Computed values

formula & space group & system & theory & remark & result & expt. \\
\hline
Sc6 Sn1 Te10 & R-3m & -1.5% biaxial strain in the (0001) plane & HSE06+D3 & - & unit cell dimension a 4.100 angstrom; unit cell dimension c 104.5 angstrom; calculated density 5.449 g/cm³; mean nearest-neighbour distance 2.888 angstrom; smallest first-neighbour distance of tin 3.096 angstrom; longest Sn–neighbour distance in the first coordination sphere 3.096 angstrom & - \\
Cr2 Li1 O6 Y1 & Pmn21 & - & PBE+U & - & unit cell dimension a 7.401 angstrom; cell parameter along the b axis 5.443 angstrom; unit cell dimension c 5.154 angstrom & - \\
Bi2 F1 In1 O4 & C2/m & -0.8% biaxial strain in the (001) plane & r²SCAN & - & unit cell dimension a 10.55 angstrom; cell parameter along the b axis 3.399 angstrom; unit cell dimension c 6.818 angstrom; calculated density 9.172 g/cm³; mean nearest-neighbour distance 2.267 angstrom; smallest first-neighbour distance of oxygen 2.204 angstrom & - \\
Au1 Cu8 & I4/mmm & - & r²SCAN & - & unit cell dimension a 7.748 angstrom; unit cell dimension c 3.646 angstrom; calculated density 10.70 g/cm³; mean nearest-neighbour distance 2.505 angstrom & - \\
Al1 Cu1 Ti2 & Pmmm & at 4 GPa & r²SCAN & - & unit cell dimension a 2.839 angstrom; cell parameter along the b axis 3.910 angstrom; unit cell dimension c 10.50 angstrom; calculated density 5.308 g/cm³; mean nearest-neighbour distance 2.561 angstrom; smallest first-neighbour distance of titanium 2.487 angstrom & - \\
Co1 Cu3 Ni1 & Cm & - & GGA-PBEsol & - & unit cell dimension a 10.60 angstrom; cell parameter along the b axis 3.519 angstrom; unit cell dimension c 10.27 angstrom; calculated density 9.355 g/cm³; mean nearest-neighbour distance 2.446 angstrom; lattice angle β of the conventional cell 121.0 deg & - \\
Au1 Ca1 Ge1 Na1 S4 & C2 & - & HSE & - & unit cell dimension a 9.370 angstrom; cell parameter along the b axis 7.083 angstrom; unit cell dimension c 6.978 angstrom; calculated density 4.011 g/cm³; mean nearest-neighbour distance 2.377 angstrom; lattice angle β of the conventional cell 124.5 deg & - \\
Fe1 Ni1 Pd1 Pt1 & P2/m & - & r²SCAN & - & unit cell dimension a 4.542 angstrom; cell parameter along the b axis 2.708 angstrom; unit cell dimension c 4.715 angstrom; calculated density 12.77 g/cm³; mean nearest-neighbour distance 2.619 angstrom; lattice angle β of the conventional cell 111.1 deg & - \\
CrCo3 & I4/mmm & -1% biaxial strain in the (001) plane & GGA-PBEsol & doubtful & unit cell dimension a 3.413 angstrom; unit cell dimension c 6.954 angstrom; calculated density 9.383 g/cm³; mean nearest-neighbour distance 2.413 angstrom; smallest first-neighbour distance of chromium 2.413 angstrom; longest Cr–neighbour distance in the first coordination sphere 2.436 angstrom & - \\
rhenium triboride & R-3m & +1.5% biaxial strain in the (0001) plane & r²SCAN & - & unit cell dimension a 5.254 angstrom; unit cell dimension c 9.295 angstrom; calculated density 9.804 g/cm³; mean nearest-neighbour distance 1.852 angstrom; smallest first-neighbour distance of boron 1.724 angstrom; longest B–neighbour distance in the first coordination sphere 1.805 angstrom & - \\
NbW4Mo & C2/m & - & r²SCAN & - & unit cell dimension a 9.549 angstrom; cell parameter along the b axis 4.507 angstrom; unit cell dimension c 5.505 angstrom; calculated density 15.85 g/cm³; mean nearest-neighbour distance 2.747 angstrom; lattice angle β of the conventional cell 125.2 deg & - \\
beta-gallium selenide & - & - & HSE06+D3 & - & unit cell dimension a 3.762 angstrom; unit cell dimension c 16.35 angstrom; calculated density 4.930 g/cm³; mean nearest-neighbour distance 2.454 angstrom; smallest first-neighbour distance of gallium 2.449 angstrom; longest Ga–neighbour distance in the first coordination sphere 2.458 angstrom & a = 3.755 Å (β (GaS type), β assignment uncertain), density = 5.03 g/cm³ (hexagonal) \\
Cs1 H5 O8 P2 & P-1 & - & r²SCAN & - & unit cell dimension a 6.811 angstrom; cell parameter along the b axis 7.789 angstrom; unit cell dimension c 8.121 angstrom; calculated density 2.814 g/cm³; mean nearest-neighbour distance 1.323 angstrom; smallest first-neighbour distance of hydrogen 0.971 angstrom & - \\
Ga4 Ir1 Pt1 Sr2 & Amm2 & - & r²SCAN & - & unit cell dimension a 7.383 angstrom; cell parameter along the b axis 4.159 angstrom; unit cell dimension c 11.26 angstrom; calculated density 8.080 g/cm³; mean nearest-neighbour distance 2.690 angstrom; smallest first-neighbour distance of iridium 2.556 angstrom & - \\
TiCo6Si5 & Cmmm & at 3 GPa & GGA-PBEsol & - & unit cell dimension a 3.987 angstrom; cell parameter along the b axis 12.05 angstrom; unit cell dimension c 5.287 angstrom; calculated density 7.084 g/cm³; mean nearest-neighbour distance 2.353 angstrom; smallest first-neighbour distance of titanium 2.426 angstrom & - \\
InGaS3 & P61 & -1.5% uniaxial strain along [0001] & HSE & - & unit cell dimension a 6.821 angstrom; unit cell dimension c 17.86 angstrom; calculated density 3.886 g/cm³; mean nearest-neighbour distance 2.313 angstrom; smallest first-neighbour distance of gallium 2.252 angstrom; longest Ga–neighbour distance in the first coordination sphere 2.310 angstrom & unstrained InGaS3 (P61): a = 6.631, c = 17.929 Å (single crystal, 100 K, single-crystal X-ray diffraction) \\
Cd3 Se1 Te4 Zn2 & Cm & - & HSE & - & unit cell dimension a 14.73 angstrom; cell parameter along the b axis 4.449 angstrom; unit cell dimension c 10.97 angstrom; calculated density 5.606 g/cm³; mean nearest-neighbour distance 2.669 angstrom; lattice angle β of the conventional cell 119.4 deg & - \\
Al2 Co3 Cu1 & P3m1 & at 3 GPa & GGA-PBEsol & - & unit cell dimension a 2.588 angstrom; unit cell dimension c 11.85 angstrom; calculated density 7.110 g/cm³; mean nearest-neighbour distance 2.443 angstrom; smallest first-neighbour distance of copper 2.506 angstrom; longest Cu–neighbour distance in the first coordination sphere 2.588 angstrom & - \\
CrTe2 & - & sheet & GGA-PBEsol & - & unit cell dimension a 3.616 angstrom; mean nearest-neighbour distance 2.661 angstrom; thickness between the outermost atoms 3.301 angstrom & - \\
Pt1 Ta2 Te6 & C2/m & at 1 GPa & r²SCAN+D3(BJ) & - & unit cell dimension a 17.09 angstrom; cell parameter along the b axis 3.612 angstrom; unit cell dimension c 7.994 angstrom; calculated density 9.228 g/cm³; mean nearest-neighbour distance 2.716 angstrom; smallest first-neighbour distance of tellurium 2.661 angstrom & - \\
Hf4 S8 Te2 Zr1 & P3m1 & - & rVV10 & - & unit cell dimension a 3.725 angstrom; unit cell dimension c 30.42 angstrom; calculated density 5.983 g/cm³; mean nearest-neighbour distance 2.619 angstrom & - \\
Au2 Cu1 Sn1 & Fm-3m & - & r²SCAN & - & unit cell dimension a 6.572 angstrom; calculated density 13.48 g/cm³; mean nearest-neighbour distance 2.846 angstrom; smallest first-neighbour distance of copper 2.846 angstrom; longest Cu–neighbour distance in the first coordination sphere 2.846 angstrom & - \\
In2GaAlN4 & Amm2 & - & r²SCAN & - & unit cell dimension a 3.317 angstrom; cell parameter along the b axis 6.639 angstrom; unit cell dimension c 9.522 angstrom; calculated density 6.056 g/cm³; mean nearest-neighbour distance 1.985 angstrom & - \\
As2 Ba1 Ge1 O8 & C2/m & -1.6% biaxial strain in the (001) plane & r²SCAN & - & unit cell dimension a 7.976 angstrom; cell parameter along the b axis 5.253 angstrom; unit cell dimension c 7.886 angstrom; calculated density 4.925 g/cm³; mean nearest-neighbour distance 1.789 angstrom; smallest first-neighbour distance of arsenic 1.671 angstrom & - \\
Mo1 P2 Sb2 W1 & Cm & - & r²SCAN & - & unit cell dimension a 12.04 angstrom; cell parameter along the b axis 3.285 angstrom; unit cell dimension c 5.445 angstrom; calculated density 9.024 g/cm³; mean nearest-neighbour distance 2.505 angstrom; lattice angle β of the conventional cell 90.14 deg & - \\
hafnia & P42/nmc & - & HSE & - & unit cell dimension a 3.576 angstrom; unit cell dimension c 5.185 angstrom; calculated density 10.54 g/cm³; mean nearest-neighbour distance 2.064 angstrom & HfO2 (phase not stated): density = 10.2 g/cm³ \\
ZnS2C2Se6F6 & R-3 & at 6 GPa & r²SCAN+D3(BJ) & - & unit cell dimension a 5.912 angstrom; unit cell dimension c 27.00 angstrom; calculated density 4.519 g/cm³; mean nearest-neighbour distance 1.878 angstrom; smallest first-neighbour distance of sulfur 1.816 angstrom; longest S–neighbour distance in the first coordination sphere 1.816 angstrom & - \\
B4 In2 P1 Sb5 & P3m1 & - & r²SCAN+rVV10 & - & unit cell dimension a 3.483 angstrom; unit cell dimension c 24.57 angstrom; calculated density 5.874 g/cm³; mean nearest-neighbour distance 2.299 angstrom; smallest first-neighbour distance of boron 2.082 angstrom; longest B–neighbour distance in the first coordination sphere 2.347 angstrom & - \\
titanium monoboride & Pnma & -1.2% biaxial strain in the (010) plane & r²SCAN & - & unit cell dimension a 6.031 angstrom; cell parameter along the b axis 3.057 angstrom; unit cell dimension c 4.501 angstrom; calculated density 4.696 g/cm³; mean nearest-neighbour distance 2.073 angstrom; smallest first-neighbour distance of titanium 2.331 angstrom & TiB (Pnma): a = 6.14, b = 3.06, c = 4.57 Å (polycrystal, Debye-Scherrer X-ray powder diffraction, on the paper's own axes); unstrained TiB (Pnma): density = 4.5 g/cm³ \\
Ag2 Se3 Si1 & Cc & - & GGA-PBEsol & - & unit cell dimension a 6.882 angstrom; cell parameter along the b axis 12.63 angstrom; unit cell dimension c 6.839 angstrom; calculated density 5.578 g/cm³; mean nearest-neighbour distance 2.376 angstrom; lattice angle β of the conventional cell 105.6 deg & - \\
CdSbO2F & P21/m & - & HSE06+D3 & - & unit cell dimension a 5.394 angstrom; cell parameter along the b axis 3.931 angstrom; unit cell dimension c 7.455 angstrom; calculated density 6.051 g/cm³; mean nearest-neighbour distance 2.058 angstrom; lattice angle β of the conventional cell 98.05 deg & - \\
Ag5 Cu3 & Amm2 & -0.8% uniaxial strain along [010] & r²SCAN & - & unit cell dimension a 2.864 angstrom; cell parameter along the b axis 5.726 angstrom; unit cell dimension c 14.76 angstrom; calculated density 10.01 g/cm³; mean nearest-neighbour distance 2.630 angstrom; smallest first-neighbour distance of silver 2.636 angstrom & - \\